First-principles data

crystal & symmetry & method & remark & highest optical phonon frequency at Γ [cm^-1] & experiment \\
\hline
Sr2GeO4 & Ama2 & r²SCAN & without LO-TO splitting & 748 & - \\
SrRuCdH6 & R3m & HSE & without LO-TO splitting & 1885 & - \\
LaNbO4 (lanthanum orthoniobate) & P4/nbm, #125 & r²SCAN & without LO-TO splitting & 787 & LaNbO4 (C2/c): highest zone-centre phonon = 803 cm⁻¹ (at room temperature, by Raman spectroscopy, on a polycrystal) \\
CdHg4Se2Te3 & R3m & r²SCAN & without LO-TO splitting & 167 & - \\